{"compound": "Cd4SSe3", "space_group": "Pmn21", "system": "4.5 GPa", "method": "DFT (r2SCAN)", "volume [Å³ per atom]": 26.0}
{"compound": "Ba2BiTaO6", "space_group": "R-3", "system": "-1% biaxial strain in the (10-10) plane", "method": "DFT-PBEsol", "volume [Å³ per atom]": 15.4}
{"compound": "Sc4PAsSb2", "space_group": "P2/m", "method": "vdW-DF-cx", "volume [Å³ per atom]": 21.9}
{"compound": "Zr2Ag3", "space_group": "P4/nmm", "method": "HSE12s", "volume [Å³ per atom]": 19.5}
{"compound": "CsAgPo", "space_group": "P4/nmm", "method": "DFT (r2SCAN)", "volume [Å³ per atom]": 38.6}
{"compound": "Au2MgSiTe4", "space_group": "I-4", "method": "WC", "volume [Å³ per atom]": 30.3}
{"compound": "AlBP2", "space_group": "R3m", "system": "uniaxially strained by -1% along [0001]", "method": "r²SCANh", "volume [Å³ per atom]": 15.8}
{"compound": "ZnZrRuRh", "space_group": "F-43m", "method": "rSCAN", "volume [Å³ per atom]": 15.3}
{"compound": "Eu2PdPtGe6", "space_group": "Amm2", "method": "DFT-PBEsol", "volume [Å³ per atom]": 19.6}
{"compound": "ZnVGe", "space_group": "P4/nmm", "method": "DFT (LDA)", "volume [Å³ per atom]": 14.2}
{"compound": "Rb2CaCdF6", "space_group": "Fm-3m", "method": "DFT-PBEsol", "volume [Å³ per atom]": 17.3}
{"compound": "CrB-type YSi", "system": "uniaxially strained by -0.8% along [100]", "method": "PET-OMat-S (machine-learned potential)", "volume [Å³ per atom]": 21.6}
{"compound": "Ta6C5", "space_group": "C2/m", "system": "-2% biaxial strain in the (001) plane", "method": "DFT-PBEsol", "volume [Å³ per atom]": 11.5}
{"compound": "BaPd2Sn", "space_group": "R-3m", "method": "hybrid DFT (HSE06)", "volume [Å³ per atom]": 26.1}
{"compound": "rhombohedral Bi", "space_group": "R-3m", "experiment": "volume 34.99 Å³/atom (4 K, diffraction)", "method": "MACE-MPA-0 (machine-learned potential)", "volume [Å³ per atom]": 37.0}
{"compound": "Sr3PbS4", "space_group": "Pmmm", "method": "DFT (r2SCAN)", "volume [Å³ per atom]": 27.4}
{"compound": "ZrNiZnAl", "space_group": "P-3m1", "method": "HSE12s+SOC", "volume [Å³ per atom]": 15.7}
{"compound": "SbSeCl", "space_group": "P3m1", "method": "HSE06+D3", "volume [Å³ per atom]": 28.5}
{"compound": "Sc2ZrN3", "space_group": "Immm", "method": "DFT (r2SCAN)", "volume [Å³ per atom]": 11.6}
{"compound": "In2Al2AsSb3", "space_group": "P-4m2", "method": "TPSS", "volume [Å³ per atom]": 30.8}
{"compound": "BaMgPdCd", "space_group": "R3m", "method": "DFT (r2SCAN)", "volume [Å³ per atom]": 28.5}
{"compound": "Ag3InAl6", "space_group": "P-3m1", "method": "DFT-PBEsol", "volume [Å³ per atom]": 17.3}
{"compound": "SrCaSc2As2O2", "space_group": "Pm", "method": "N12", "volume [Å³ per atom]": 21.0}
{"compound": "Sb3AlN3P", "space_group": "P3m1", "method": "hybrid DFT (HSE06)", "volume [Å³ per atom]": 21.7}